Calculations on Sn4PbGe3 [P3m1] with DFT-LDA yield an energy of formation of 0.11 eV per atom.
As measured, CdTiO3 (Pm-3m) has a = 3.75 Å (diffraction). As measured, CdTiO3 (orthorhombic, Pnma) has a density of 6.5 g/cm³ (298 K). Calculations on cubic perovskite CdTiO3 [Pm-3m] with DFT (PBE) yield a density of 5.896 g/cm³, a mean distance to the nearest neighbour of 2.104 Å, a lattice constant a of 3.885 Å and a mean distance from the Cd site to its 12 nearest neighbours of 2.747 Å.
With DFT-LDA, we obtain for Li₂Mg₃As₂Se [P4/mmm] (remark: doubtful: it includes the strain energy of another functional's geometry) an energy of formation of -0.73 eV per atom.
With DFT (PBE), we obtain for HfZrN2 [P-6m2] (+3% biaxial strain in the (0001) plane, other dimensions held) a mean distance to the nearest neighbour of 2.324 Å, a shortest distance from Zr to its first shell of neighbours of 2.331 Å and a longest distance from Zr to its first shell of neighbours of 2.349 Å.
Calculations on ordered Pb₃P₀.₅As₁.₅ [R3̄m] (under biaxial strain of +1% in the (0001) plane) with PET-OMAD-S (machine-learned potential) yield a volume of 32.6 Å³ per atom.
With DFT (PBE), we obtain for a two-dimensional (2D) nanosheet of gallium nitride (GaN) an electron affinity of 3.14 eV.
With DFT (PBE), we obtain for HfTiCN [P3m1] a density of states within about 0.2 eV of the Fermi level of 0.394 states/eV per atom, a mean Fermi velocity of 4.043 10⁵ m/s, a Drude plasma energy (mean over directions) of 4.207 eV, a Drude plasma energy (in the basal plane) of 3.547 eV, a Drude plasma energy (along c) of 5.285 eV and a resistivity times mean free path, ρλ (mean over directions) of 12.79 10⁻¹⁶ Ω m².
With rev-vdW-DF2, we obtain for MnBi₂Te₄ (manganese bismuth telluride) [R3̄m] (under biaxial strain of -3% in the (0001) plane) a strain normal to the (0001) plane of 3.102 %.
With CHGNet 0.3.0 (machine-learned potential), we obtain for PZT 50/50 (Pb₂ZrTiO₆) [R3m] a volume of 14.1 Å³ per atom.
With MACE-MPA-0 (machine-learned potential), we obtain for Mo₂Cr₂CN₃ [P6̄m2] (P6̄m2 ordered phase, 15% dissimilar pairs) an energy relative to the P3m1 order of -8.747 meV/atom.
Calculations on TiSnO₄ (titanium tin oxide) [Cmmm] (constrained to the GeSnO₄ lattice) with DFT (PBEsol) (remark: doubtful; without LO-TO splitting) yield a top optical phonon of 822 cm⁻¹.
With PBE+D3(BJ), we obtain for ordered In₀.₂₅Ga₀.₇₅S [P3m1] (+1.5% strain applied along the [11̄00] axis) a lattice constant a of 3.706 Å, a lattice constant c of 15.54 Å, a density of 4.102 g/cm³, a mean distance to the nearest neighbour of 2.404 Å, a shortest distance from Ga to its first shell of neighbours of 2.373 Å and a longest distance from Ga to its first shell of neighbours of 2.618 Å.
Calculations on Y₂CuS₄ (yttrium copper sulfide) [I4/mmm] (constrained to the La₂CuS₄ lattice) with DFT (PBEsol) (remark: doubtful) yield a density of states within about 0.2 eV of the Fermi level of 0.165 states/eV per atom.
Measurements on MnTe (P63/mmc) find a bulk modulus of 54 GPa. Calculations on MnTe [Fm-3m] with MACE-MPA-0 (machine-learned potential) (remark: not the ground state) yield a bulk modulus of 45 GPa.
Experimentally, H4ScNF4 (phase not stated) has a formation enthalpy of -2163 kJ/mol (298 K). Calculations on H₄ScNF₄ [I4/mcm] with PBE+D3(BJ) yield an energy of formation of -2.13 eV per atom.
With DFT (PBE), we obtain for TaSiC₂ [P4̄m2] an elastic constant C13 of 139.6 GPa, an elastic constant C33 of 326.1 GPa, an elastic constant C44 of 69.47 GPa, a Poisson's ratio (Hill average) of 0.356, a longitudinal speed of sound in a polycrystal of 5.957 km/s and a transverse speed of sound in a polycrystal of 2.816 km/s.
With MACE-MPA-0+D3(BJ) (machine-learned potential), we obtain for Cs₂MgS₂O₆ [R3̄m] a shear modulus (Hill average) of 22.97 GPa, a Young's modulus (Hill average) of 58.92 GPa, an elastic constant C11 of 109.1 GPa, an elastic constant C12 of 46.49 GPa, an elastic constant C13 of 25.97 GPa and an elastic constant C33 of 44.03 GPa.
With DFT (PBEsol), we obtain for BaPbHf₂O₆ (barium lead hafnium oxide) [P4/mmm] (under biaxial strain of -3% in the (001) plane) a volume of 13.5 Å³ per atom.
With DFT (PBEsol), we obtain for Ruddlesden–Popper Na₂La₂Ti₃O₁₀ (under biaxial strain of +1.5% in the (001) plane) (remark: doubtful) a hole mass (harmonic mean over directions) of 1.631 m_e.
With DFT (PBEsol), we obtain for BaYCuCoO5 [P4mm] (+3% uniaxial strain along [100], other dimensions held) (remark: doubtful: a control may not isolate what it is meant to, or may not be quite as described) a net moment of 0.04 μB per atom.
With SevenNet-l3i5 (machine-learned potential), we obtain for Hf₂Zr₂TiO₁₀ (hafnium zirconium titanium oxide) [R3̄m] a shear modulus (Hill average) of 92.96 GPa, a Young's modulus (Hill average) of 247.1 GPa, an elastic constant C11 of 357.3 GPa, an elastic constant C12 of 160.8 GPa, an elastic constant C13 of 202.4 GPa and an elastic constant C33 of 319.7 GPa.
With DFT (PBE), we obtain for V₃ReS₈ (vanadium rhenium sulfide) [P6̄m2] (pressurized to 0.5 GPa) a density of states within about 0.4 eV of the Fermi level of 0.613 states/eV per atom, a spin polarisation near the Fermi level of -10.74 % and a largest spin moment on one atom of 0.654 μB.
Calculations on Cr₄MnFeB₄ (chromium manganese iron boride) [P4/m] with DFT (PBE) yield a calculated band gap of 0.00 eV.
With r2SCAN meta-GGA, we obtain for half-Heusler yttrium platinum bismuthide a lowest optical phonon at the zone centre (negative if imaginary) of 111.4 cm⁻¹.